TiPtSiGe (Pmn21), (100) surface, 3.6 Å film by GGA-PBE (remark: doubtful: the gap is so narrow that the bands may be crossed or inverted) -> theoretical band-gap energy 0.03 eV
Zn$_4$S$_2$SeTe (Cm), (010) surface plane, 8.1 Å thin film by HSE06@PBE -> theoretical band-gap energy 2.96 eV
Ru$_3$ScZr$_2$P$_3$ (Amm2) by rSCAN -> theoretical band-gap energy 0.00 eV
InGaNAs (P3m1), (11-20) surface, 7.5 Å film by GGA-PBEsol -> theoretical band-gap energy 0.57 eV
TlAs, (110)-oriented slab, thickness ≈ 9 Å, P substituted for the outermost As by GGA-PBE -> theoretical band-gap energy 0.36 eV
PbSb2O6-type SrSb$_2$O$_6$ (P$\bar{3}$1m), (10$\bar{1}$1) surface plane, 14.0 Å thin film by DFT-LDA -> theoretical band-gap energy 1.99 eV; vs experimental value: bulk SrSb2O6 (P-31m): band gap = 5.0 eV (powder, optical)
wurtzite ZnO (P63mc) by DFT-LDA -> theoretical band-gap energy 1.02 eV; vs experimental value: band gap = 3.2 eV (wurtzite)
TlCsClI (P4mm), (110) surface plane, 10.3 Å thin film by WC -> theoretical band-gap energy 2.90 eV
Cu$_4$Li$_3$NaO$_4$ (Imm2) by GGA-PBEsol -> theoretical band-gap energy 1.40 eV
3R-MoS2 (R3m), sheet, 4 layers by PBE+D3(BJ) -> theoretical band-gap energy 0.88 eV
antiferrodistortive TiSrO$_3$, (100) surface plane, 8.3 Å thin film by HSE -> theoretical band-gap energy 3.90 eV; vs experimental value: bulk TiSrO3 (perovskite, I4/mcm): band gap = 3.26 eV (single crystal, 3 K, optical absorption)
GeH (P$\bar{3}$m1), atomically thin sheet, 1-layer by rev-vdW-DF2 -> theoretical band-gap energy 1.04 eV